First-principles data

BaCaFeNbO6 (F-43m) | hybrid DFT (HSE06) (remark: not the ground state) | magnetization M 0.50 Bohr magnetons per atom
In₃Li (No. 221) | PET-MAD-S 1.6 (machine-learned potential) | volume per atom 22.8 Å^3/atom
Ta2NbGe3Si3 (C2), +1.5% uniaxial strain along [100] | PET-OMat-S (machine-learned potential) | energy relative to the unstrained structure 2.734 meV per atom | applied uniaxial stress (σ > 0 for tension) 3.682 GPa
TiCaO₃ (No. 221) | DFT (LDA) | volume per atom 11.1 Å^3/atom [observed: TiCaO3 (Pnma): volume 11.18 Å³/atom (diffraction)]
CuIr (No. 187), +0.75% biaxial strain in the (0001) plane | DFT-PBE | calculated E_gap 0.00 eV
AlGaBN₃ (No. 156), at 10 GPa | hybrid DFT (HSE06) | calculated E_gap 4.10 eV
VNbN₂ (No. 8) | MACE-MPA-0 (machine-learned potential) | formation energy from the elements -0.93 eV per atom
Cu₂STe (No. 8) | DFT (LDA) | calculated E_gap 0.00 eV
K₅RbCl₆ (No. 12) | DFT-PBEsol | volume per atom 30.9 Å^3/atom
CdSnO3 (Cm) | SCAN | electron effective mass 0.16 m_e
Ti₃VSi₈ (No. 25) | PBE+SOC | density of states N(E) averaged over approximately EF ± 0.4 eV 0.377 states/eV per atom
beta-PbLi (No. 221), -3.6% uniaxial strain along [110], other dimensions held | DFT-PBEsol | calculated E_gap 0.00 eV